Calculated properties

| compound | space group | method | remark | result | measured |
|---|---|---|---|---|---|
| Ce2SiO4Se | Pbcm | r2SCAN+U | - | electrons per atom (filled shells, O 2p) 4.9; band centre from the valence band top (filled shells, O 2p) -4.96 eV; electrons per atom (filled shells, Se 4p) 4.7; band centre from the valence band top (filled shells, Se 4p) -1.70 eV | - |
| C6H6OS4 | Cc | r2SCAN+rVV10 | - | hole mass (along b) 1.5 m_e; hole mass (along c) 5.5 m_e | - |
| Ti13Ni2 | P-1 | DFT (r2SCAN) | - | resistivity times mean free path along worst axis 27.4 ×10⁻¹⁶ Ω m² | - |
| ZnInAlSe4 | I-4 | r2SCAN+rVV10 | - | bulk modulus 44 GPa | - |
| MgRhGa | P-6m2 | DFT (r2SCAN) | - | interband ε2 (3 eV) 13; interband ε2 (5 eV) 7.4 | - |
| Li4RhH4 | I4/m | DFT (r2SCAN) | metallic, and in good metals electrons carry most of the heat | electronic thermal conductivity by Wiedemann Franz at 300 K 47 W/(m K); bulk over shear modulus 1.46; longitudinal sound speed 5.36 km/s; transverse sound speed 3.20 km/s; mean sound speed 3.55 km/s; Debye temperature 511 K; minimum lattice thermal conductivity 1.5 W/(m K) | - |
| NaBN2H6 | P21/c | DFT (r2SCAN) | - | volume 9 Å³/atom | volume 9.18 Å³/atom (298 K, diffraction) |
| Ti5Te6Se2 | C2/m | r2SCAN+rVV10 | - | largest spin moment within a sphere 0.66 μB | - |
| RbLiNpBr5 | C2/c | r2SCAN+rVV10 | - | hole mass (along b) 7.4 m_e; hole mass (along a) 14 m_e | - |
| AuScSnS3 | Cmcm | DFT (r2SCAN) | - | electron density of states mass 1.8 m_e; effective density of conduction states at 300 K 6e+19 per cm³; distance to the next conduction band 0.00 eV; hole mass 0.42 m_e; hole density of states mass 0.75 m_e; effective density of valence states at 300 K 1.6e+19 per cm³ | - |
| La3Au4Zn2 | C2/m | DFT (r2SCAN) | - | energy of formation -0.8 eV/atom | - |
| Mg3PtO2(BO3)2 | C2/m | DFT (r2SCAN) | - | elastic constant (C11) 284 GPa; elastic constant (C12) 71.1 GPa; elastic constant (C13) 100 GPa; elastic constant (C22) 270 GPa; elastic constant (C23) 79.7 GPa; elastic constant (C33) 338 GPa | - |